Simulation summary

PET-OMat-S+D3(BJ) (machine-learned potential) gives Cd2Hg3Te5 (I-4m2) a volume of 35 Å³ per atom. r²SCAN gives Nb₈Au (I4/mmm, No. 139) (biaxially strained by -1% in the (001) plane) a volume of 18 Å³ per atom. MEAM (force field) gives MnFeCo₃Ni₃ (Cccm, No. 66) (biaxially strained by +2% in the (001) plane) a volume of 11 Å³ per atom. HSE gives CaIrInSn (Cmc2₁, No. 36) (P = 2 GPa) a volume of 22 Å³ per atom. HSE predicts that BaAl₂Ga₂O₇ (P6₃/m, No. 176) (P = 1.5 GPa) has a volume of 12 Å³ per atom. GGA-PBEsol predicts that Ce₂MnCuSi₄ (Amm2, No. 38) has a volume of 17 Å³ per atom. PET-OMat-S (machine-learned potential) predicts that FePt₂Ni (P4/mmm, No. 123) has a volume of 14 Å³ per atom. In experiments on unstrained CCl3F3Si (C2/m), the volume is 21.24 Å³/atom (diffraction). HSE06+D3 gives CCl₃F₃Si (C2/m, No. 12) (uniaxially strained by +1.6% along [100]) a volume of 22 Å³ per atom.